DFT results

DFT (LDA) run on Zr2MoO6 (C2/m) finished: largest spin moment on one atom = 0.966 μB
DFT-r2SCAN run on tetragonal Zr₃MoRh₂ (#123), Nb incorporated on the Zr sublattice (NbZr) (14-fold site), site fraction 1/12 finished: density of states within about 0.4 eV of the Fermi level = 0.633 states/eV per atom
DFT-PBEsol run on (112̄0)-oriented rhombohedral PdZnF₆ surface (#148), 7.5 Å thin film finished: ionization energy = 8.49 eV
DFT-HSE06 run on ScSbSe (P4/nmm), (110) surface, 5.4 Å film finished: calculated band gap = 0.00 eV
DFT-HSE06 run on (101̄0)-oriented hexagonal Ti₃Ir₂Zn₃ surface (#189), 18.1 Å thin film (remark: doubtful: it includes the strain energy of another functional's geometry) finished: surface energy = 2.39 J/m2
PET-MAD-S 1.6 (machine-learned potential) run on PtPd3Te5Se3 (P1) (remark: doubtful: it includes the strain energy of another functional's geometry) finished: formation energy = -0.36 eV/atom
DFT-HSE06 run on (112̄0)-oriented rhombohedral Co₃Zn surface (#166), 7.5 Å thin film finished: net magnetic moment = 1.43 μB/atom
PET-OMat-S (machine-learned potential) run on (112̄0)-oriented trigonal SrRuFeO₆ surface (#149), 5.0 Å thin film finished: surface energy = 0.37 J/m2
HLE16 run on monoclinic CuAlSeTe (#9), Sb incorporated on the Te sublattice (SbTe), site fraction 1/8 finished: calculated widest gap near the Fermi level = 1.667 eV, calculated gap between filled and empty levels = 0.000 eV
DFT-r2SCAN run on monoclinic Na₄LiRuO₄ (#5) finished: largest spin moment on one atom = 2.222 μB, energy of mixing from Li5RuO4 and Na5RuO4 in the C2/m structure = 33.08 meV/atom
PET-MAD-S 1.6 (machine-learned potential) run on triclinic CaAsSe₃ (#1) finished: bulk modulus = 22 GPa
DFT-r2SCAN run on m-zirconia, Lu incorporated on the Zr sublattice (LuZr), 25% Lu doping finished: lattice constant a = 5.286 Å, lattice constant b = 5.237 Å, lattice constant c = 5.343 Å, mean distance from the doped site to its 7 nearest neighbours = 2.238 Å, change in volume per atom = 2.835 %
DFT-r2SCAN run on InGa2AlN2P2 (Pm) finished: volume = 16.7 Å³/atom
DFT-r2SCAN run on monoclinic Au₃Cu₇ (#12) finished: density of states within about 0.2 eV of the Fermi level = 0.271 states/eV per atom
r2SCAN+rVV10 run on (010)-oriented orthorhombic NbRu₃Ni₂Al₄ surface (#38), 8.4 Å thin film finished: surface energy = 2.49 J/m2
DFT-PBEsol run on PtAgBi6 (R-3) finished: lowest optical phonon at the zone centre (negative if imaginary) = 22.88 cm⁻¹
DFT-HSE06 run on Be2SnGeAs4 (I-4), Ga substituting for Ge, 1 in 4 (remark: doubtful: it includes the strain energy of another functional's geometry) finished: substitution energy = 0.10 eV
HISS run on (101)-oriented tetragonal Pd₃Al surface (#140), 8.9 Å thin film finished: work function = 4.71 eV
DFT-HSE06 run on monoclinic zinc sulfide (#8), C incorporated on the S sublattice (CS) (site 4 of 5), site fraction 1/20 (remark: doubtful: it includes the strain energy of another functional's geometry) finished: substitution energy = 6.94 eV
revTPSS run on orthorhombic CsAgCl₂ finished: calculated smallest direct gap = 2.824 eV
DFT-PBEsol run on monoclinic AgInSn (#10) finished: calculated band gap = 0.00 eV
AM05 run on cubic Ba₃Ru₄Ga₄ (#217) finished: calculated gap between filled and empty levels = 0.000 eV
DFT-PBEsol run on tetragonal NiCr₂Te₄ (#141), neutral antisite Cr on the Te sublattice (CrTe), cell size N_atoms = 28 finished: mean outward shift of the defect site's first shell of neighbours = 0.143 Å, largest shift of a host atom = 0.294 Å
OFR2 run on tetragonal Y₂Pd₅Si₂ (#123), neutral Si vacancy (VSi), 36-atom host supercell, chemical potentials taken from the elemental phases (remark: doubtful: it includes the strain energy of another functional's geometry) finished: formation energy = 2.42 eV
DFT (LDA) run on Cs2NaAlF6 (Fm-3m), neutral Al vacancy, 40-atom cell finished: calculated widest gap near the Fermi level = 6.888 eV, calculated gap between filled and empty levels = 0.000 eV
DFT-r2SCAN run on Zr₂O, (010) thin film, around 8 Å in thickness finished: work function = 3.80 eV
DFT-PBEsol run on (101)-oriented tetragonal LaNi₄Ge₂ surface (#140), 5.2 Å thin film finished: density of states within about 0.2 eV of the Fermi level = 0.778 states/eV per atom
DFT-r2SCAN run on (010)-oriented monoclinic strontium disulfide surface (#15), 4.5 Å thin film finished: calculated band gap = 1.94 eV; vs lab value: SrS2 (C2/c): band gap 2.47 eV (nanostructure, diffuse reflectance)
PBEsol+SOC run on 2H-silver aluminate, vanadium incorporated on the Al sublattice, site fraction 1/8 finished: net spin moment of the cell = 1.984 μB, largest spin moment on one atom = 1.690 μB, largest orbital moment on one atom, in size = 0.075 μB
TM run on rhombohedral Co₂NiAl₅ (#166) finished: density of states within about 0.4 eV of the Fermi level = 0.785 states/eV per atom, spin polarisation near the Fermi level = -49.09 %, largest spin moment on one atom = 1.453 μB
DFT-HSE06 run on magnesium aluminate spinel (#227) finished: calculated widest gap near the Fermi level = 7.216 eV, calculated gap between filled and empty levels = 7.216 eV
HSE06@PBE run on Al2GaPAs2 (Imm2), (010) surface, 17.8 Å film finished: calculated band gap = 1.68 eV